WC-type molybdenum phosphide was studied in WC, where its electronic DOS in a window of about ±0.4 eV centered on the Fermi energy equals 0.414 states/eV per atom.
As measured, AgSbF6 (Ia-3) has a volume of 14.70 Å³/atom (diffraction). Within r2SCAN, AgSbF6 (silver hexafluoroantimonate) (space group R-3) (remark: doubtful: it relaxed to a cell whose proportions differ from the given one's by over 8%) is found to have a volume of 15.8 A^3/atom.
Within r2SCAN+D3(BJ), TiIrAuCu (space group Pmmm) is found to have a formation energy from the elements of -0.35 eV per atom.
Within rev-vdW-DF2, 3R-indium monoselenide is found to have a lowest optical phonon frequency at Γ (imaginary shown as negative) of 37.91 cm-1.
Within r2SCAN, RbYS2 (space group P63/mmc) (+2.25% biaxial strain in the (10-10) plane) (remark: without LO-TO splitting) is found to have a highest optical phonon frequency at Γ of 308 cm-1.
the Al-Pt-Ni compound Al4PtNi (space group P2/m) was studied in r2SCAN-L, where its volume equals 14.1 A^3/atom.
Within PET-OMat-S (machine-learned potential), ScIn2AlN4 (scandium indium aluminum nitride) (space group Amm2) is found to have a bulk modulus of 135 GPa.
the Cu-In-Sn compound CuInSn (space group P42/mmc) was studied in r2SCAN+D3(BJ)-ATM, where its formation energy from the elements equals -0.02 eV per atom.
the Ir-Mn-Ga compound Ir2MnGa (space group P4/mmm) was studied in LDA (VWN), where its electronic DOS in a window of about ±0.2 eV centered on the Fermi energy equals 0.681 states/eV per atom, its Fermi velocity averaged over the Fermi surface equals 2.789 10⁵ m/s, its spin polarization near the Fermi level equals 85.75 % and its maximum site-projected spin moment equals 3.488 μB.
LiCd2InS4 (space group I-42m) was studied in HISS, where its elastic tensor component C13 equals 44.96 GPa, its elastic tensor component C33 equals 68.56 GPa, its elastic tensor component C44 equals 29.44 GPa, its νH equals 0.332, its longitudinal wave speed cL in a polycrystal equals 4.315 km/s and its shear sound speed (polycrystalline) equals 2.165 km/s.
the Mg-Ti-Cu compound MgTiCu2 (space group P4/mmm) was studied in SCAN, where its net magnetic moment μ equals 0.13 Bohr magnetons per atom.
Within PET-OMAD-S (machine-learned potential), ScZrN (scandium zirconium nitride) (space group P3m1) is found to have a volume of 15.7 A^3/atom.
Ti2AlN (titanium aluminum nitride) (space group P63/mmc) (+1% biaxial strain parallel to (0001)) was studied in PBEsol, where its electronic DOS in a window of about ±0.2 eV centered on the Fermi energy equals 0.468 states/eV per atom, its strain energy equals 2.606 meV atom⁻¹ and its average in-plane stress (tensile positive) equals 3.325 GPa.
Within r2SCAN, the Hf-Pt-Zn-Hg compound Hf4Pt4Zn3Hg (space group P-1) is found to have a formation energy from the elements of -0.85 eV per atom.
Within r2SCAN, the Ti-Cu compound Ti3Cu (space group Fm-3m) (remark: doubtful: the cells may be in different spin or electronic states, so their differences needn't come from the stated change) is found to have a ρ of 5.339 g/cm³, a nearest-neighbor distance averaged over all atoms of 2.756 angstrom, a cell parameter a of 6.364 angstrom and a mean Cu-site bond distance (CN = 8) of 2.756 angstrom.
Cd6SeS5 (space group P-62m) was studied in LDA, where its conduction-band effective mass equals 0.09 m_0.